C14 Laves phase ZrTc2: theory against experiment

Superconducting temperature
- calculated, r2SCAN, by McMillan's formula: 13 K
- calculated, r2SCAN, by Allen and Dynes formula: 14 K
- calculated, r2SCAN meta-GGA: 13 K
- measured: 7.6 K (C14)

Band gap
- calculated, DFT (PBEsol): 0.00 eV
- calculated, r2SCAN meta-GGA: 0.00 eV
- measured: 0 eV (C14, a metal, no gap)

Volume
- calculated, r2SCAN meta-GGA: 17 Å³/atom
- calculated, DFT (PBEsol): 16.65 Å³/atom
- measured: 17.01 Å³/atom (diffraction)